Simulation summary

* Al₂ScLa in P4/mmm: r2SCAN+SOC atomic volume 23.3 Å³ per atom
* AuRhMg₂ in P4/mmm: r²SCAN atomic volume 15.9 Å³ per atom
* As₃Se₂SCl₃ in R3: LDA atomic volume 22.1 Å³ per atom
* P₂Te₃ in C2/m: rVV10 atomic volume 27.2 Å³ per atom
* Y4Ru3Ni in I4/mmm: PBEsol atomic volume 18.8 Å³ per atom
* Al₂SiO₅ in Cmcm: HSE06 atomic volume 9.2 Å³ per atom [observed: Al2SiO5 (P-1): volume = 9.14 Å³/atom (diffraction)]
* AuPdNiTa in F222: PBEsol atomic volume 14.6 Å³ per atom
* MnRhP in Pnma: PET-OMat-S (machine-learned potential) atomic volume 13.2 Å³ per atom
* Al₃Ni₃Co in Imm2: PBEsol atomic volume 11.8 Å³ per atom
* AgKC₂ in P4/mmm: r²SCAN atomic volume 23.9 Å³ per atom
* AlAgCo in I4mm: PBEsol atomic volume 13.4 Å³ per atom
* Na2LiNb3Rh3In3 in Imm2: r2SCAN+SOC atomic volume 16.6 Å³ per atom
* Mg3CuAl3Ge2 in P-62m: optB88-vdW atomic volume 18.3 Å³ per atom
* Rb2KNb3O9 in P3m1: SevenNet-0+D3(BJ) (machine-learned potential) atomic volume 13.7 Å³ per atom
* CuRhTi in Cmcm: PET-OMat-S (machine-learned potential) atomic volume 14.4 Å³ per atom
* ZrCdF₆ in Fm-3m: r2SCAN+rVV10 atomic volume 18.8 Å³ per atom